With HSE06+D3, we obtain for Ta3VS10 in Pm an atomic volume of 28.1 Å³ per atom. Calculations on CoSn2 in I4/mcm with r²SCAN+rVV10 yield an atomic volume of 17.8 Å³ per atom. When it is measured, the volume is 18.42 Å³/atom (diffraction). Calculations on mitrofanovite Pt3Te4 with PET-MAD-S 1.6 (machine-learned potential) yield an atomic volume of 24.8 Å³ per atom. Measurements on Pt3Te4 (R-3m) find a volume of 23.21 Å³/atom (diffraction). Calculations on β-Cu3Ti with EAM (force field) yield an atomic volume of 13.3 Å³ per atom. Calculations on CoGe7Pd2Sb in P1 with PET-OMat-S (machine-learned potential) yield an atomic volume of 18.9 Å³ per atom. With DFT (PBEsol), we obtain for Fe3NiV2Zn6 in I4mm (remark: doubtful) an atomic volume of 12.3 Å³ per atom. Calculations on ZrTiSi in I4/mmm with DFT (r2SCAN) yield an atomic volume of 17.6 Å³ per atom. Calculations on CaNbSn in I4/mmm with DFT (r2SCAN) yield an atomic volume of 24.8 Å³ per atom.